Calculated properties

Task: estimate the PBEsol result for IrPd3 (Pm-3m, cubic).
Answer: V/N 14.4 Å³/atom

Task: estimate the PBEsol result for ZrTi2Pt3Si3 (P3m1, trigonal) (+2% (0001) biaxial strain).
Answer: V/N 17.7 Å³/atom

Q: What does rVV10 give for ZrTe2 (zirconium ditelluride) (R-3m, rhombohedral) (pressurized to 4.5 GPa)?
A: The V/N is 28.9 Å³/atom.

Q: What does LDA give for BaIrSiO6 (P312, trigonal) (remark: doubtful)?
A: The V/N is 13.3 Å³/atom.

Q: What does revTPSS give for cubic zinc telluride (+1.2% [001] uniaxial strain)?
A: The V/N is 28.1 Å³/atom.
Experiment gives unstrained ZnTe (F-43m) a volume of 28.22 Å³/atom (diffraction).

Q: What does PBEsol give for YPd5Sn (P4/mmm, tetragonal)?
A: The V/N is 17.5 Å³/atom.

Q: What does MACE-MPA-0 (machine-learned potential) give for CdAlInO4 (Imma, orthorhombic)?
A: The V/N is 12.5 Å³/atom.

Q: What does MS2 give for Co2Sn2Si (P-3m1, trigonal)?
A: The V/N is 16.6 Å³/atom.

Task: estimate the r2SCAN result for FeB (iron monoboride) (Cmcm, orthorhombic) (+2.4% (001) biaxial strain).
Answer: V/N 8.3 Å³/atom
Experiment gives unstrained FeB (Pnma) a volume of 8.23 Å³/atom (300 K, diffraction).

Task: estimate the LDA result for PdCoO2 delafossite.
Answer: V/N 9.8 Å³/atom

Q: What does PET-MAD-S 1.6 (machine-learned potential) give for ordered In0.5Al0.5P0.125As0.875 (R3m, rhombohedral)?
A: The V/N is 25.3 Å³/atom.

Q: What does r2SCAN give for AlBNP (Pmm2, orthorhombic) (-2% (010) biaxial strain)?
A: The V/N is 10.9 Å³/atom.

Task: estimate the PET-OMat-S (machine-learned potential) result for VNb2CN2 (Amm2, orthorhombic).
Answer: V/N 10.5 Å³/atom

Task: estimate the rev-vdW-DF2 result for K2Pt3Se4 (Fmmm, orthorhombic).
Answer: V/N 26.0 Å³/atom

Task: estimate the PET-OMAD-S (machine-learned potential) result for HfZrC2 (Pmmn).
Answer: V/N 12.5 Å³/atom

Q: What does HSE06 give for Zn3Cd2HgTe6 (P3m1, trigonal)?
A: The V/N is 32.1 Å³/atom.